MoReS4 (space group P-6m2); LDA (VWN); magnetic moment per atom: 0.0 μB per atom
AgCrS<sub>2</sub> (space group R3m), (0001) in-plane biaxial strain of -3%; DFT (PBEsol); magnetic moment per atom: 0.8 μB per atom
Mn<sub>6</sub>SnGeC<sub>2</sub> (space group P4/mmm), (001) in-plane biaxial strain of -1.5%; DFT (PBE); magnetic moment per atom: 0.6 μB per atom; vs observed: unstrained MnSn0.166667Ge0.166667C0.333333 (alloy, Pm-3m): saturation moment per atom 0.144 μB (1.8 K, isothermal magnetization M(H))
PtNiSi<sub>3</sub> (space group Pnma); DFT (PBE); magnetic moment per atom: 0.0 μB per atom
MnFe<sub>2</sub>Ni<sub>9</sub> (space group P-3m1), (0001) in-plane biaxial strain of +4.5%; DFT (PBE); magnetic moment per atom: 1.3 μB per atom
Fe<sub>2</sub>PtNi (space group Pmmm); r2SCAN meta-GGA; magnetic moment per atom: 1.7 μB per atom
FeGa<sub>2</sub>Te<sub>4</sub> (space group P-42m), under biaxial strain of +2% in the (001) plane, other dimensions fixed; DFT (PBE); magnetic moment per atom: 0.0 μB per atom
Fe<sub>2</sub>SnSi (space group P-6m2); DFT (PBEsol); magnetic moment per atom: 0.6 μB per atom
Sr2FeNiO5 (space group Fmm2); r2SCAN meta-GGA; magnetic moment per atom: 0.0 μB per atom
RbVGe3O8 (space group Cm); r2SCAN meta-GGA; magnetic moment per atom: 0.0 μB per atom
LuMn<sub>6</sub>Al<sub>6</sub> (space group Immm); DFT (PBE); magnetic moment per atom: 0.0 μB per atom
LiScVS<sub>4</sub> (space group P2/m); DFT (PBEsol); magnetic moment per atom: 0.1 μB per atom
FePtMn2 (space group F-43m); rSCAN; magnetic moment per atom: 2.7 μB per atom
tetragonal perovskite SrRuO<sub>3</sub> (space group I4/mcm); WC; magnetic moment per atom: 0.3 μB per atom; vs observed: SrRuO3 (orthorhombic perovskite, Pnma): saturation moment per atom 0.32 μB (single crystal, magnetization)
Fe<sub>2</sub>AuGa (space group P4/mmm); vdW-DF-cx; magnetic moment per atom: 1.2 μB per atom
murashkoite (FeP), [010]–[001] shear strain: +1.12%; DFT (PBE); magnetic moment per atom: 0.0 μB per atom